DFT results

We ran PBE on the (11-20) surface plane of CoNiSi4 (cobalt nickel silicide) in R-3m, No. 166 (slab thickness = 3.8 Å) and found that its specific surface energy is 1.5 J/m^2. When the (010) surface plane of HfZrTiN3 (hafnium zirconium titanium nitride) in Imm2, No. 44 (slab thickness = 9.0 Å) is calculated with PET-MAD-S 1.6 (machine-learned potential), the specific surface energy is 1.4 J/m^2. As measured, bulk As4S3Se3 (amorphous) has an optical gap of 2.0 eV. When a sheet of As4S3Se3 in Cm (2 layers) is calculated with PBEsol+D3(BJ), the calculated energy band gap is 0.7 eV. In the lab, LuS (Fm-3m) shows a formation enthalpy of -416.6 kJ/mol (powder, 298 K, Knudsen effusion mass spectrometry with Gibbs-Duhem integration). We ran MACE-MPA-0 (machine-learned potential) on LuS in P63/mmc and found that its ΔH_f is -1.8 eV/atom.